First-principles data

PBEsol gives Ba2AuCuP2 (#187) (at 6 gigapascals) a calculated band gap of 0.00 eV.

r2SCAN gives β-bismuth(III) oxide (+1% isotropic strain within the (001) plane) an orientationally averaged effective hole mass (harmonic average) of 2.165 m0, a strain energy of 0.555 meV atom⁻¹ and a mean in-plane stress (negative in compression) of 0.834 GPa.

HSE06 predicts that AuPTe (#8) (ε_[010] = -1.2%, uniaxial) has a DOS near EF (about ±0.2 eV) of 0.214 states/eV per atom.

PBEsol predicts that In2GaP2As (#71) (at 10 gigapascals) has a DOS near EF (about ±0.2 eV) of 0.459 states/eV per atom.

PBEsol gives nickel(II) oxide (#139) (remark: not the ground state) a DOS near EF (about ±0.4 eV) of 0.862 states/eV per atom, a spin polarisation near the Fermi level of -20.32 % and a highest spin magnetic moment among all atomic sites of 1.004 Bohr magnetons. Measurements on NiO (Fm-3m) find an ordered moment of 1.9 μB (for Ni).

HSE06 gives Ca3NiN2O (#123) (remark: not the ground state) a magnetization M of 0.29 μB per atom.

WC predicts that LiHS (Pmc21) has a volume per atom of 15.3 Å3/atom. Experimentally, it has a volume of 15.81 Å³/atom (diffraction).

PBEsol+DMFT gives monoclinic aluminium niobate (#12) (sheared by +4.5% between the [100] and [010] axes) a largest long-lived d-shell local moment in the paramagnetic state of 0.000 Bohr magnetons and a largest unscreened (instantaneous) d-shell local moment of 1.372 Bohr magnetons.

rev-vdW-DF2 gives SnS3 (#11) (at 1.5 gigapascals) (remark: doubtful: the gap is so narrow that the bands may be crossed or inverted) a calculated direct gap Eg,dir of 0.149 eV.

GAM predicts that TiSiP (P4/nmm) has a volume per atom of 13.3 Å3/atom.

r2SCAN predicts that MgY2Ni4Sn3 (P-4m2) has a DOS near EF (about ±0.2 eV) of 0.636 states/eV per atom.

MACE-MPA-0 (machine-learned potential) predicts that LuAsO3 (#160) has an elastic constant C44 of 24.35 GPa, a Hill-averaged Poisson ratio of 0.337, a longitudinal sound velocity vl (polycrystalline) of 4.431 km/s, a transverse wave speed cT in a polycrystalline solid of 2.197 km/s and an elastic-constant Debye temperature TD of 287.8 K.

SevenNet-0 (machine-learned potential) gives FeCo2Ga (#123) an enthalpy of formation of -0.17 eV/atom. In experiments on FeCo2Ga (Fm-3m), the formation enthalpy is -103 kJ/mol (give or take 0.027, at 298 K, by direct synthesis calorimetry).

r2SCAN predicts that PbMg2Cl6 (#162) has a calculated direct gap Eg,dir of 4.764 eV.

HSE06 gives Fr2PtF6 (Fm-3m) a calculated band gap of 5.00 eV.

r2SCAN predicts that SnSi3O8 (Immm) has an electron band mass of 0.36 m0.